Computed values

Crystal & Symmetry & Case & Theory & Average volume per atom [Å³/atom] & measured \\
\hline
Ba$_2$Cu$_3$O$_5$ & Cmmm & - & HISS+SOC & 15 & - \\
Li$_5$Pd & P$\bar{6}$2m & - & HISS+SOC & 17 & - \\
CdCN$_2$ & R$\bar{3}$m & - & PET-OMat-S (machine-learned potential) & 14 & volume 13.10 Å³/atom (diffraction) \\
C54 TiSi$_2$ & Fddd & -1.6% biaxial strain parallel to (100) & GGA-PBEsol & 13 & unstrained TiSi2 (Fddd): volume 14.14 Å³/atom (diffraction) \\